{"formula": "Ge2C", "sg": "No. 44", "xc": "GFN1-xTB (tight binding)", "mean atomic volume [Å^3/atom]": 16}
{"formula": "Na2ScBiSb", "sg": "No. 129", "case": "pressurized to 1.5 GPa", "xc": "PBEsol", "mean atomic volume [Å^3/atom]": 29}
{"formula": "FeCoNi", "sg": "No. 156", "case": "under uniaxial strain of -3% in the [0001] direction", "xc": "SevenNet-l3i5 (machine-learned potential)", "mean atomic volume [Å^3/atom]": 11}
{"formula": "CaCNP", "sg": "No. 160", "xc": "PET-OMat-S (machine-learned potential)", "mean atomic volume [Å^3/atom]": 20}
{"formula": "ordered PbS0.2Te0.8", "sg": "No. 139", "case": "pressurized to 4.5 GPa", "xc": "PET-MAD-S 1.6 (machine-learned potential)", "mean atomic volume [Å^3/atom]": 31}
{"formula": "PbGeSiO6", "sg": "P2", "xc": "MACE-MPA-0 (machine-learned potential)", "mean atomic volume [Å^3/atom]": 18}
{"formula": "Zn3CdSn2O8", "sg": "No. 6", "xc": "PET-OMAD-S+D3(BJ) (machine-learned potential)", "mean atomic volume [Å^3/atom]": 12}
{"formula": "PtNiTe2", "sg": "No. 160", "xc": "LDA", "mean atomic volume [Å^3/atom]": 20}
{"formula": "Pb5CdS4Se2", "sg": "C2/m", "xc": "SevenNet-l3i5 (machine-learned potential)", "mean atomic volume [Å^3/atom]": 27}
{"formula": "TaNbCN", "sg": "No. 123", "case": "under uniaxial strain of +4.5% in the [001] direction", "xc": "r²SCAN", "mean atomic volume [Å^3/atom]": 11}
{"formula": "Cs4BiNbCl12", "sg": "No. 166", "xc": "PBE", "mean atomic volume [Å^3/atom]": 37}
{"formula": "rhombohedral Sb", "sg": "R-3m", "case": "at 2 GPa", "experiment": "Sb (R-3m) at ambient pressure: volume 30.20 Å³/atom (diffraction)", "xc": "PBE", "mean atomic volume [Å^3/atom]": 30}